Calculated properties

NiCuAl$_{2}$ in P4/mmm, No. 123, +2% biaxial strain in the (001) plane, other dimensions held by MACE-MPA-0 (machine-learned potential) (remark: without LO-TO splitting) -> ω$_{max}$(Γ) 302 cm^-1
Cd4SSeTe2 in #6 by PET-OMAD-S (machine-learned potential) (remark: without LO-TO splitting) -> ω$_{max}$(Γ) 261 cm^-1
CdZnV$_{2}$O$_{7}$ in C2, No. 5 by PET-OMat-S (machine-learned potential) (remark: without LO-TO splitting) -> ω$_{max}$(Γ) 875 cm^-1
zinc-blende SiGe in F-43m, -0.75% biaxial strain in the (001) plane by PBE (remark: without LO-TO splitting) -> ω$_{max}$(Γ) 406 cm^-1 [measured: Si0.5Ge0.5 (diamond-type random alloy, Fd-3m): highest zone-centre phonon 490 cm⁻¹ (film, 300 K, Raman scattering)]
BaTeO$_{4}$ in F$\bar{4}$3m, No. 216 by PBE (remark: without LO-TO splitting) -> ω$_{max}$(Γ) 746 cm^-1
rock-salt LaSe in Fm-3m by PBE (remark: without LO-TO splitting) -> ω$_{max}$(Γ) 176 cm^-1
Ga2NBr in P3m1 by rVV10 (remark: without LO-TO splitting) -> ω$_{max}$(Γ) 586 cm^-1
δ-WN in P-6m2, +2% biaxial strain in the (0001) plane by PBEsol (remark: without LO-TO splitting) -> ω$_{max}$(Γ) 472 cm^-1